Formula	Symmetry	Case	observed	Method	Remark	Result
Si6C5Ge	Cm, monoclinic	point defect S_C (site 3 of 5), 1-in-15 replacement	-	GFN1-xTB (tight binding)	-	average DOS within approximately ±0.4 eV of the Fermi level 0.108 states/eV per atom
InGaSe2	P-6m2	neutral H interstitial, 32-atom cell, from the pure elements	-	PET-OMat-S+D3(BJ) (machine-learned potential)	-	formation energy E_f 0.72 eV
Li4NF	I4_1/a, tetragonal	-	-	PBEsol	-	unit-cell edge length a 4.832 Å; unit cell dimension c 9.838 Å; ρ 1.757 g/cm^3; mean distance to the closest neighbouring atom 1.919 Å; shortest interatomic contact 1.901 Å
Al4P2S3	P-6m2, hexagonal	-	-	PBE	-	volume 19.1 Å3/atom
PtPd3Si4	Cmc2_1, orthorhombic	-	-	PBE	doubtful: it includes the strain energy of another functional's geometry	ΔE_f -0.57 eV atom⁻¹
ferroelectric LiTaO3	R3c	(11-20) surface, 5.2 Å film	bulk LiTaO3 (R3c): band gap = 4.7 eV	HSE06@PBE	-	calculated band gap E_g 5.58 eV
ordered Mg0.25Zn0.75O (010)	Amm2, orthorhombic	3.9 Å thick film	-	PBE+D3(BJ)	doubtful: it includes the strain energy of another functional's geometry	surface formation energy 3.17 J/m²
Ru	Fm-3m	(111) surface, 10.9 Å film	Ru (P63/mmc): work function = 4.5 eV	RPBE	-	work function Φ 4.78 eV
ordered In0.5Ga0.5	Pm-3m, cubic	point defect Al_Ga, 1-in-16 replacement	-	PBEsol	-	substitution energy E_sub 0.29 eV
ordered Hf0.5Zr0.5O2 (010)	P2_1/m, monoclinic	5.4 Å thick film	-	HSE06@PBE	-	VBM depth below vacuum 6.99 eV
TiPdSi2 (010)	Pmn2_1, orthorhombic	5.7 Å thick film	-	PBE	doubtful	average DOS within approximately ±0.2 eV of the Fermi level 0.549 states/eV per atom
In4GaBi5	I-4m2	(100) surface, 9.6 Å film	-	WC	doubtful: it includes the strain energy of another functional's geometry	surface formation energy 0.35 J/m²
Cu2STe	P4mm	Sb substituting for S, 25% Sb	-	WC	-	average DOS within approximately ±0.4 eV of the Fermi level 0.509 states/eV per atom
C15 HfMo2	-	neutral point defect Vac_Hf, 24-atom simulation cell, Hf-rich chemical potentials	-	PBEsol	-	formation energy E_f 5.81 eV
body-centered cubic molybdenum (110)	-	17.9 Å thick film	work function = 4.95 eV ((110) face)	PBEsol	-	work function Φ 4.66 eV
Ti2BC	P21/m	-	-	r2SCAN	-	ΔE_f -0.88 eV atom⁻¹
2H-silicon carbide	P6_3mc, hexagonal	neutral point defect Si_C, 36-atom simulation cell, C-rich chemical potentials	-	PBEsol	doubtful: it includes the strain energy of another functional's geometry	formation energy E_f 4.57 eV
ZrNb2Mo3C6	P2/m, monoclinic	-	-	PBEsol	-	mean interatomic distance between niobium and its 6 nearest neighbouring atoms 2.191 Å
calcium molybdate	-	(001)-oriented film, approximately 8 Å thick	-	PBEsol	-	VBM depth below vacuum 7.44 eV
PtPdTe4	P2_1/c, monoclinic	neutral point defect Vac_Te (next to 1 Pd, 2 Pt and 1 Te), 24-atom supercell, elemental reference states	-	SevenNet-0 (machine-learned potential)	doubtful: it includes the strain energy of another functional's geometry	formation energy E_f 0.65 eV
Si4GeC3	P-43m	P substituting for Ge, 1 in 4	-	PBE	doubtful: it includes the strain energy of another functional's geometry	substitution energy E_sub -2.55 eV
WSSe	R3m, rhombohedral	neutral point defect S_Se, cell size N_atoms = 36	WSSe (R3m): optical gap = 1.77 eV (film, 1 layer, 295 K, micro-photoluminescence peak)	PBE0@PBE	-	calculated largest gap near E_F 1.925 eV; calculated HOMO-LUMO gap 1.925 eV
ordered Sc0.75In0.25N	Cmmm, orthorhombic	neutral point defect Vac_N (next to 1 In and 5 Sc), cell size N_atoms = 32	-	r2SCAN	doubtful	M_tot per cell 0.373 Bohr magnetons; highest spin moment of any atom 0.037 Bohr magnetons
ordered ZnSn0.5Si0.5O3	Cm, monoclinic	-	-	PBE	-	ρ 5.002 g/cm^3; mean distance to the closest neighbouring atom 1.886 Å; unit-cell edge length a 11.18 Å; b-axis length 3.036 Å; unit cell dimension c 8.030 Å; conventional-cell β 114.5 °